First-principles data

Crystal & Symmetry & Case & Functional & Mean atomic volume [Å3/atom] & expt. \\
\hline
LiCoF4 & I41md & - & r2SCAN & 10.5 & LiCoF4 (P21/c): volume = 10.61 Å³/atom (diffraction) \\
WCl$_{3}$ (tungsten(III) chloride) & R$\bar{3}$ & - & r2SCAN+U+rVV10 & 24.0 & - \\
HfIBr & P2$_{1}$/m & - & HSEsol & 29.9 & - \\
SrZrO$_{3}$ (SZO) & Imma & - & HSE06 & 13.8 & SrZrO3 (Pnma): volume = 13.79 Å³/atom (diffraction) \\
Dy$_{2}$GeTe & P6$_{3}$/mmc & spin-paired calculation & PBE & 27.8 & - \\
HfNBr & P4/nmm & - & r2SCAN+rVV10 & 19.0 & HfNBr (Pmmn): volume = 21.12 Å³/atom (diffraction) \\
Sr$_{2}$FeOsO$_{6}$ (strontium iron osmium oxide) & P4/m & - & r2SCAN+U & 12.2 & - \\
Cs$_{2}$CoGaO$_{4}$ (cesium cobalt gallium oxide) & P1 & - & r2SCAN+rVV10 & 17.5 & - \\
KHf$_{2}$Se$_{6}$ (potassium hafnium selenide) & Immm & - & r2SCAN+rVV10 & 24.2 & - \\
Cs$_{2}$MoBr$_{6}$ (cesium molybdenum bromide) & I4/mmm & - & r2SCAN+rVV10 & 33.5 & - \\
NaBaRhH$_{6}$ (sodium barium rhodium hydride) & F$\bar{4}$3m & - & r2SCAN & 13.1 & - \\
RbAgNi$_{2}$F$_{6}$ (rubidium silver nickel fluoride) & R32 & - & r2SCAN+U & 12.9 & - \\
NiFe$_{2}$TiO$_{6}$ (nickel iron titanium oxide) & R$\bar{3}$ & - & r2SCAN+rVV10 & 9.9 & - \\
YI$_{3}$ (yttrium iodide) & P6$_{3}$/mmc & - & HSE06+D3 & 44.6 & YI3 (R-3): volume = 42.23 Å³/atom (293 K, diffraction) \\
AgMn$_{2}$FeSe$_{4}$ (silver manganese iron selenide) & I$\bar{4}$2m & - & r2SCAN & 24.2 & - \\
KAuI$_{3}$ (potassium gold iodide) & I4/mmm & - & r2SCAN+rVV10 & 39.3 & KAuI3 (P21/c): volume = 39.01 Å³/atom (diffraction) \\
Ba3P2 & Immm & - & PBE & 44.7 & - \\
NaSnAs & P63mc & - & r2SCAN & 28.2 & - \\
Hf$_{4}$CoP (hafnium cobalt phosphide) & P6$_{2}$22 & - & r2SCAN & 17.8 & - \\
Ti2CoAs2 & Pn-3m & - & PBE & 16.6 & - \\
CsH & Fd-3m & - & r2SCAN & 31.6 & CsH (Fm-3m): volume = 32.40 Å³/atom (diffraction) \\
VPoCl$_{6}$ & P$\bar{3}$1m & - & r2SCAN+U & 30.1 & - \\
U2Nb & P6/mmm & - & r2SCAN & 19.0 & - \\
Cs$_{2}$AgTaS$_{4}$ (cesium silver tantalum sulfide) & Fddd & - & HSEsol & 32.0 & volume = 32.40 Å³/atom (diffraction) \\
Cs-In-Pb compound Cs$_{2}$InPb$_{4}$ & I422 & - & r2SCAN & 49.8 & - \\
SrPtSn3 & I4mm & - & PBE & 27.0 & - \\
USi (uranium monosilicide) & Cmcm & - & r2SCAN & 19.8 & - \\
CuP$_{2}$ (copper diphosphide) & Pca2$_{1}$ & - & HSE06 & 16.5 & CuP2 (P21/c): volume = 16.14 Å³/atom (diffraction) \\
Rb4Cu4S5 & Cmmm & - & r2SCAN & 24.7 & - \\
Bi$_{2}$AcO$_{4}$Cl & P4/mmm & - & r2SCAN+rVV10 & 18.2 & - \\
CsNi(CN)2Cl & I4/mmm & - & r2SCAN & 19.9 & - \\
LiV$_{2}$HO$_{2}$ & P$\bar{3}$m1 & - & r2SCAN & 7.9 & - \\